Bi2SO5 (space group Aem2), neutral interstitial H atom, 32-atom host supercell by r²SCAN+D3(BJ)-ATM => calculated widest DOS gap near the Fermi level E_F 2.485 eV, calculated HOMO-LUMO gap 0.000 eV
chalcopyrite MgSiN2 (space group I-42d), neutral N vacancy, 32-atom host supercell by PBE0 (remark: doubtful: the moment doesn't fit the electron count, so bands are partly filled on this k-mesh) => calculated widest DOS gap near the Fermi level E_F 2.098 eV, calculated HOMO-LUMO gap 0.000 eV, cell spin magnetic moment 0.750 μB, largest local spin magnetic moment μ_spin 0.101 μB [experiment: undoped MgSiN2 (Pna21): band gap = 5.6 eV (X-ray emission and absorption)]
ordered Mg0.25Cd0.25Zn0.5O (space group P3m1), neutral Mg vacancy, 32-atom host supercell by PBE0 => calculated widest DOS gap near the Fermi level E_F 1.194 eV, calculated HOMO-LUMO gap 0.000 eV, cell spin magnetic moment 1.999 μB, largest local spin magnetic moment μ_spin 0.405 μB
Sb2Te3 (space group R-3m), Mg dopant on a Sb site, 1-in-14 replacement by PBE+D3(BJ) => calculated widest DOS gap near the Fermi level E_F 0.252 eV, calculated HOMO-LUMO gap 0.000 eV [experiment: undoped Sb2Te3 (tetradymite, R-3m): band gap = 0.3 eV (298 K)]
Sn3S5Se (space group P3m1), I dopant on a Se site, 1-in-4 replacement by PBEsol+D3 => calculated widest DOS gap near the Fermi level E_F 0.794 eV, calculated HOMO-LUMO gap 0.000 eV
InGa5N6 (space group P3m1) by GGA-PBE => calculated widest DOS gap near the Fermi level E_F 0.722 eV, calculated HOMO-LUMO gap 0.722 eV
elpasolite Cs2NaYF6, neutral interstitial H atom, 30-atom host supercell by GGA-PBE => calculated widest DOS gap near the Fermi level E_F 6.326 eV, calculated HOMO-LUMO gap 0.000 eV
CdZn2Se3 (space group P3m1), Cl dopant on a Se site (next to 3 Cd and 1 Zn), 1-in-12 replacement by GGA-PBE => calculated widest DOS gap near the Fermi level E_F 0.922 eV, calculated HOMO-LUMO gap 0.000 eV
ordered Sn0.5Ge0.25Si0.25O2 (space group Pmmm), neutral Ge on the Sn site (site 1 of 2), 24-atom host supercell by HSE06@PBE => calculated widest DOS gap near the Fermi level E_F 2.519 eV, calculated HOMO-LUMO gap 2.519 eV
SnGeO4 (space group Pnc2), neutral O vacancy (next to 1 Ge and 2 Sn), 24-atom cell by HSE06@PBE => calculated widest DOS gap near the Fermi level E_F 1.939 eV, calculated HOMO-LUMO gap 1.939 eV
Y3In2Al2GaN8 (space group Cm), neutral Y on the In site (site 2 of 2), 32-atom host supercell by GGA-PBEsol => calculated widest DOS gap near the Fermi level E_F 1.204 eV, calculated HOMO-LUMO gap 1.204 eV
ordered In0.5Al0.5N (space group I-42d), Sn dopant on an In site, 1-in-8 replacement by r²SCAN+rVV10 => calculated widest DOS gap near the Fermi level E_F 1.645 eV, calculated HOMO-LUMO gap 0.000 eV [experiment: In0.5Al0.5N (alloy, wurtzite, P63mc): optical gap = 2.56 eV (film, sputtered on sapphire, degenerate n-type 10^20-10^21 cm-3, Burstein-Moss shifted)]
LiInSe2 (space group Pna2_1) by GGA-PBEsol => calculated widest DOS gap near the Fermi level E_F 1.542 eV, calculated HOMO-LUMO gap 1.542 eV [experiment: band gap = 2.83 eV (300 K, UV-vis-NIR transmission)]
NaSbTe2 (space group R-3m), neutral Sb vacancy, 28-atom host supercell by GGA-PBEsol => calculated widest DOS gap near the Fermi level E_F 1.057 eV, calculated HOMO-LUMO gap 0.000 eV [experiment: undoped NaSbTe2 (alloy, Fm-3m): band gap = 0.47 eV]
ordered Cd0.5Zn0.5S0.75Se0.25 (space group Cm) by GGA-PBE => calculated widest DOS gap near the Fermi level E_F 1.338 eV, calculated HOMO-LUMO gap 1.338 eV
ordered In0.5Ga0.25Al0.25N (space group I-4), Hg dopant on a Ga site, 1-in-4 replacement by GGA-PBEsol => calculated widest DOS gap near the Fermi level E_F 0.463 eV, calculated HOMO-LUMO gap 0.000 eV
BN (space group P3m1), under +1% of biaxial strain in the (0001) plane by rev-vdW-DF2 => calculated widest DOS gap near the Fermi level E_F 4.238 eV, calculated HOMO-LUMO gap 4.238 eV [experiment: unstrained BN (phase not stated): band gap = 6.4 eV (300 K, indirect)]
ordered Cd0.25Zn0.75S0.75Se0.25 (space group Cm), P dopant on a S site (site 2 of 6), P doping level: 8.33% by r²SCAN => calculated widest DOS gap near the Fermi level E_F 1.686 eV, calculated HOMO-LUMO gap 0.000 eV
InAlAs2 (space group P1) by GGA-PBEsol => calculated widest DOS gap near the Fermi level E_F 0.583 eV, calculated HOMO-LUMO gap 0.583 eV
K2WO4 (space group P-1) by HSE06@PBE => calculated widest DOS gap near the Fermi level E_F 6.176 eV, calculated HOMO-LUMO gap 6.176 eV
ordered Cd0.875Hg0.125Se0.75Te0.25 (space group Amm2), neutral Te on the Cd site (site 4 of 4), 32-atom host supercell by GGA-PBE => calculated widest DOS gap near the Fermi level E_F 0.254 eV, calculated HOMO-LUMO gap 0.143 eV
6H-SiC (space group P63mc), In substituting for Si (site 3 of 3), 1 in 24 by GFN1-xTB (tight binding) => calculated widest DOS gap near the Fermi level E_F 1.965 eV, calculated HOMO-LUMO gap 0.000 eV [experiment: undoped SiC (6H, P63mc): band gap = 2.86 eV (298 K, indirect)]
2H-WSe2 (space group P6_3/mmc), Bi dopant on a Se site, 1-in-16 replacement by GFN1-xTB (tight binding) => calculated widest DOS gap near the Fermi level E_F 0.430 eV, calculated HOMO-LUMO gap 0.000 eV [experiment: undoped WSe2 (2H, P63/mmc): band gap = 1.2 eV (bulk, indirect)]
ordered Si0.5Ge0.5 (space group P3m1) by GGA-PBE => calculated widest DOS gap near the Fermi level E_F 0.355 eV, calculated HOMO-LUMO gap 0.355 eV [experiment: Si0.5Ge0.5 (alloy, amorphous): optical gap = 1.43 eV (film, hydrogenated a-Si,Ge:H, about 50 at.% Ge, magnetron sputtered, Tauc plot)]